Au$_{2}$Nb$_{3}$ in I4/mmm, no. 139
functional: DFT-PBEsol
volume: 17.3 Å³ per atom
measured: volume 17.34 Å³/atom (diffraction)

ordered In$_{0.25}$Al$_{0.75}$P in Amm2, no. 38
functional: DFT-r2SCAN
volume: 21.7 Å³ per atom

Au$_{2}$CdSe$_{3}$SiTe in Cm, no. 8, external pressure of 0.5 GPa
functional: DFT-PBEsol
volume: 24.7 Å³ per atom

GaAlN2 in P63mc
functional: r2SCAN+D3(BJ)
volume: 10.4 Å³ per atom

AgC$_{2}$LiN$_{2}$ in R$\bar{3}$m, no. 166
functional: PET-MAD-S 1.6 (machine-learned potential)
volume: 14.3 Å³ per atom

Au$_{2}$In$_{2}$Sb in P$\bar{3}$m1, no. 164, (0001) plane strained biaxially by -2%
functional: SevenNet-0 (machine-learned potential)
volume: 24.4 Å³ per atom

Sr2InBi5 in I4/mmm, started as I4/mmm
functional: DFT-HSE06
volume: 31.5 Å³ per atom

Al$_{6}$NbTi in Cmme, no. 67, external pressure of 4 GPa
functional: DFT-r2SCAN
volume: 15.2 Å³ per atom

ordered SnS$_{0.2}$Te$_{0.8}$ in Imm2, no. 44
functional: DFT-r2SCAN
volume: 31.6 Å³ per atom

ordered In$_{0.5}$Al$_{0.5}$Te in I4/mcm, no. 140, input structure in space group C2/c
functional: DFT-PBEsol
volume: 28.9 Å³ per atom

Re$_{4}$Ta$_{2}$W in C2/m, no. 12
functional: optB86b-vdW
volume: 15.8 Å³ per atom

La$_{2}$Sn$_{2}$O$_{7}$ (lanthanum stannate) in Fd$\bar{3}$m, no. 227, -3% axial strain in the [110] direction
functional: DFT-r2SCAN
volume: 13.9 Å³ per atom

CCePRu$_{2}$ in Cmcm, no. 63, (001) plane strained biaxially by +2.25%
functional: DFT-r2SCAN
volume: 15.4 Å³ per atom

MoNb$_{6}$Pd in I4/mmm, no. 139
functional: DFT-PBEsol
volume: 16.8 Å³ per atom

Nb4Pt3Rh in Pmmm
functional: r2SCAN+rVV10
volume: 15.9 Å³ per atom

B$_{2}$C$_{2}$La$_{3}$N$_{2}$ in C2/m, no. 12, (100) plane strained biaxially by +0.5%
functional: DFT-PBEsol
volume: 15.4 Å³ per atom